We ran PET-OMat-S (machine-learned potential) on Ru$_{4}$GeSi [No. 187] (remark: without LO-TO splitting) and found that its top optical phonon is 304 cm⁻¹.
As measured, unstrained Cs2SiF6 (Fm-3m) has a highest zone-centre phonon of 723 cm⁻¹ (powder, infrared absorption in Nujol mull). We ran DFT (r2SCAN) on cesium hexafluorosilicate [No. 225] (on the lattice of Rb2SiF6) (remark: without LO-TO splitting) and found that its top optical phonon is 734 cm⁻¹.
We ran PET-MAD-S 1.6 (machine-learned potential) on Rb$_{2}$Mg$_{2}$SbBi [No. 99] (-1% uniaxial strain along [001]) (remark: without LO-TO splitting) and found that its top optical phonon is 256 cm⁻¹.
When TaNbN$_{2}$ [No. 174] is calculated with PET-OMat-S (machine-learned potential) (remark: without LO-TO splitting), the top optical phonon is 659 cm⁻¹.
Experiment gives unstrained LuH2 (Fm-3m) a highest zone-centre phonon of 1200 cm⁻¹ (powder, Raman spectroscopy). When fluorite-type lutetium dihydride (+0.75% biaxial strain in the (110) plane) is calculated with PET-OMAD-S (machine-learned potential) (remark: without LO-TO splitting), the top optical phonon is 1218 cm⁻¹.
When W2MoVS8 [Pmm2] is calculated with GFN1-xTB (tight binding) (remark: without LO-TO splitting), the top optical phonon is 435 cm⁻¹.
We ran DFT-PBEsol on AgPbAs [P42/mmc] (remark: without LO-TO splitting) and found that its top optical phonon is 281 cm⁻¹.
We ran PET-OMat-S (machine-learned potential) on Pt$_{3}$In$_{3}$Sn$_{2}$ [No. 6] (remark: without LO-TO splitting) and found that its top optical phonon is 168 cm⁻¹.